Computed values

When GaAs0.75Sb0.25 (alloy, F-43m) is measured, the band gap is 1.08 eV (film, 300 K, photoemission). At the HSE06 level, a Si-on-As substitution (SiAs) (site 1 of 2) in Ga4As3Sb (space group C2221) (substitution level 1/12) shows a calculated largest gap near EF of 0.769 eV and a calculated energy gap between occupied and unoccupied states of 0.000 eV.
As measured, Cs2AlF5 (Pmn21) has a volume of 19.29 Å³/atom (295 K, diffraction). At the r2SCAN level, cesium pentafluoroaluminate (space group P4/mmm) shows a volume of 21 Å³ per atom.
At the r2SCAN level, P substituting for Hg in HgTe (space group P3221) (1 in 12) shows a unit-cell edge length a of 4.597 angstrom, a cell length c of 10.44 angstrom, an average distance from the dopant site to its 2 nearest neighbors of 2.494 angstrom and a relative change in volume per atom of -1.600 %.
At the LAK level, neutral antisite Sn on the Bi sublattice (SnBi) in BiSnBa2O6 (space group Fm-3m) (supercell of 40 atoms) shows a density of states N(E) averaged over approximately EF ± 0.4 eV of 0.090 states/eV per atom.